DFT results

- Ga4Te2SeS in P3m1, Si_Ga center (site 3 of 8), with 12.5% silicon: PBE+D3(BJ) lattice constant a 3.871 angstrom, unit-cell edge length c 32.24 angstrom, average bond length at the dopant site (4 nearest neighbors) 2.589 angstrom, volumetric strain based on volume per atom -0.945 %
- WGeSi in I4mm, Sn_Ge center, 1 out of 9: DFT (PBEsol) lattice constant a 3.270 angstrom, unit-cell edge length c 8.067 angstrom, average bond length at the dopant site (10 nearest neighbors) 2.730 angstrom, volumetric strain based on volume per atom 1.786 %
- Ge2SbBiTe5 in P3m1, As substituting for Te (next to 3 Bi), 5% As: rev-vdW-DF2 lattice constant a 4.261 angstrom, unit-cell edge length c 17.21 angstrom, average bond length at the dopant site (3 nearest neighbors) 2.837 angstrom, volumetric strain based on volume per atom -2.006 %
- InRu in Pm-3m, Ti_In center, 1 out of 16: DFT (PBEsol) lattice constant a 3.174 angstrom, average bond length at the dopant site (8 nearest neighbors) 2.705 angstrom, volumetric strain based on volume per atom -0.802 %
- Pt3SSe5 in P3m1, Sb_S center, 1 out of 4: PBE+D3(BJ) lattice constant a 3.756 angstrom, unit-cell edge length c 14.50 angstrom, average bond length at the dopant site (3 nearest neighbors) 2.650 angstrom, volumetric strain based on volume per atom 1.879 %
- AlCl3, freestanding sheet, in-plane strain εxx = εyy = +1%: DFT (PBEsol) lattice constant a 5.987 angstrom, z_max − z_min of the atomic positions 2.650 angstrom
- InSb-I, Ga_In center, 1 out of 16: DFT (PBE) lattice constant a 6.613 angstrom, average bond length at the dopant site (4 nearest neighbors) 2.729 angstrom, volumetric strain based on volume per atom -1.214 %
- BP, (110) slab, film thickness ~8 Å: DFT-LDA lattice constant a 3.173 angstrom, b lattice parameter 4.487 angstrom, mean nearest-neighbour distance 1.905 angstrom, z_max − z_min of the atomic positions 6.627 angstrom
- SiGe in P3m1: DFT (PBEsol) lattice constant a 3.923 angstrom, unit-cell edge length c 12.86 angstrom
- WMoCSi in Pmm2, N_C center, with 12.5% nitrogen and +0.5% equibiaxial strain parallel to (100) in the ordered crystal's frame: DFT (PBE) lattice constant a 2.928 angstrom, b lattice parameter 3.075 angstrom, unit-cell edge length c 5.801 angstrom, average bond length at the dopant site (6 nearest neighbors) 2.236 angstrom, volumetric strain based on volume per atom -0.207 %
- Mg4TiN4 in P-43m: DFT (PBE) lattice constant a 4.844 angstrom
- TiTaSiGe in Pmn2_1: DFT (PBE) lattice constant a 3.489 angstrom, b lattice parameter 7.779 angstrom, unit-cell edge length c 4.774 angstrom, volumetric mass density 8.446 g/cm^3, mean nearest-neighbour distance 2.600 angstrom, shortest interatomic distance 2.548 angstrom
- CsRbCl2 in P4/mmm, Ba substituting for Rb, under +2% of biaxial strain in the (001) plane, 1 in 8: DFT (PBE) lattice constant a 4.185 angstrom, unit-cell edge length c 8.242 angstrom, average bond length at the dopant site (8 nearest neighbors) 3.325 angstrom, volumetric strain based on volume per atom 1.104 %
- NbMoSSe3 in P3m1, As_Se center (site 1 of 3), 1 out of 12: PBE+D3(BJ) lattice constant a 3.323 angstrom, unit-cell edge length c 12.29 angstrom, average bond length at the dopant site (3 nearest neighbors) 2.548 angstrom, volumetric strain based on volume per atom -0.992 %
- GeSi3 in C2: DFT (PBEsol) lattice constant a 7.751 angstrom, b lattice parameter 6.713 angstrom, unit-cell edge length c 7.749 angstrom
- Zr2PtNiSn2 in R3m: DFT (PBEsol) lattice constant a 4.393 angstrom, unit-cell edge length c 21.51 angstrom
- Mg2Si in Fm-3m, Al substituting for Mg, 1 in 32: DFT (r2SCAN) lattice constant a 6.323 angstrom, average bond length at the dopant site (4 nearest neighbors) 2.635 angstrom, volumetric strain based on volume per atom -0.727 %
- LiHg3 in P63/mmc, Ag substituting for Li, under +1.2% of biaxial strain in the (0001) plane, 1 in 6: DFT (PBEsol) lattice constant a 6.318 angstrom, unit-cell edge length c 4.716 angstrom, average bond length at the dopant site (12 nearest neighbors) 3.071 angstrom, volumetric strain based on volume per atom 0.123 %
- IrCo2NiAl4 in Pmmm: DFT (PBEsol) lattice constant a 2.888 angstrom, b lattice parameter 5.734 angstrom, unit-cell edge length c 5.789 angstrom
- CdMnTi2O6 in Pc: DFT (PBEsol) (remark: not the ground state) lattice constant a 5.192 angstrom, b lattice parameter 5.354 angstrom, unit-cell edge length c 9.184 angstrom
- HfC in I4/mmm, Sc_Hf center, biaxial ε∥ = +0.5% on (001), 12.5% Sc: DFT (PBEsol) lattice constant a 3.272 angstrom, unit-cell edge length c 4.610 angstrom, average bond length at the dopant site (6 nearest neighbors) 2.324 angstrom, volumetric strain based on volume per atom -0.052 %
- Li3Zn in Fm-3m, Sn_Zn center, 1 out of 8: DFT (r2SCAN) (remark: doubtful) lattice constant a 6.383 angstrom, average bond length at the dopant site (8 nearest neighbors) 2.811 angstrom, volumetric strain based on volume per atom 1.596 %
- AlGa3Sb4 in P-43m: DFT (PBE) lattice constant a 6.210 angstrom
- cubic BaMoO3, N_O center, with 16.7% nitrogen: DFT (r2SCAN) lattice constant a 4.041 angstrom, average bond length at the dopant site (2 nearest neighbors) 1.925 angstrom, volumetric strain based on volume per atom -0.085 %
- CaIn2O4 in I4_1/amd: DFT (PBEsol) lattice constant a 6.561 angstrom, unit-cell edge length c 9.278 angstrom
- HfTaC2 in R-3m, Ti_Hf center, 1 out of 7: DFT-LDA lattice constant a 3.156 angstrom, unit-cell edge length c 15.53 angstrom, average bond length at the dopant site (6 nearest neighbors) 2.225 angstrom, volumetric strain based on volume per atom -1.212 %
- InGaSe2 in R3m, Si substituting for Ga, 1 in 7: PBE+D3(BJ) lattice constant a 3.900 angstrom, unit-cell edge length c 24.26 angstrom, average bond length at the dopant site (4 nearest neighbors) 2.436 angstrom, volumetric strain based on volume per atom -0.293 %
- SnPt2S6, Br_S center (next to 1 Pt and 2 Sn) in a sheet, 1 out of 18: DFT (r2SCAN) lattice constant a 3.588 angstrom, b lattice parameter 18.64 angstrom, z_max − z_min of the atomic positions 3.392 angstrom, average bond length at the dopant site (3 nearest neighbors) 2.904 angstrom, relative change in area per atom 0.727 %
- MoP in P-6m2: DFT (PBE) lattice constant a 3.241 angstrom, unit-cell edge length c 3.192 angstrom [experiment: a = 3.223, c = 3.191 Å (diffraction)]
- Nb2O3Se in P3m1, at a (0001) biaxial strain of -3%, indices referred to the ordered structure's axes: PBE+D3(BJ) lattice constant a 2.973 angstrom, unit-cell edge length c 10.59 angstrom
- HfTiC2 in Pmmn: DFT (PBE) lattice constant a 3.183 angstrom, b lattice parameter 4.520 angstrom, unit-cell edge length c 6.355 angstrom, volumetric mass density 9.094 g/cm^3, mean nearest-neighbour distance 2.214 angstrom, shortest interatomic distance 2.187 angstrom
- Cd3HgSe4 in P-43m: DFT (PBEsol) lattice constant a 6.104 angstrom